Calculated properties

Q: What does DFT-PBEsol give for Ag₃Sb in P3̄m1 (remark: doubtful)?
A: The mean Fermi velocity is 11.23 10⁵ m/s.

Q: What does DFT-PBEsol give for ordered K₀.₅Na₀.₅H in P4/mmm?
A: The bulk modulus is 18 GPa.

Task: estimate the DFT-PBEsol result for cubic Laves phase CaIr₂ (on the lattice of YIr2).
Answer: mean distance to the nearest neighbour 2.802 Å and mean distance from the Ca site to its 16 nearest neighbours 3.141 Å

Q: What does PET-OMat-S (machine-learned potential) give for TiNbMoAl5 in P4/mmm?
A: The volume is 16.1 Å³/atom.

Q: What does WC give for ordered Al₀.₅In₀.₅P in P4̄m2?
A: The calculated band gap is 1.49 eV.
Measurements on Al0.5In0.5P (alloy, F-43m) find a smallest direct gap of 2.69 eV (film, 5 K).

Task: estimate the DFT-PBEsol result for HfSiS₄ in I4₁/amd.
Answer: elastic constant C13 63.89 GPa, elastic constant C33 242.3 GPa, elastic constant C44 50.21 GPa, Poisson's ratio (Hill average) 0.292, longitudinal speed of sound in a polycrystal 5.866 km/s and transverse speed of sound in a polycrystal 3.181 km/s

Q: What does RPBE give for Sc₂In in P6₃/mmc?
A: The density of states within about 0.2 eV of the Fermi level is 1.401 states/eV per atom.

Task: estimate the DFT-PBEsol result for GaSb-I.
Answer: volume 28.6 Å³/atom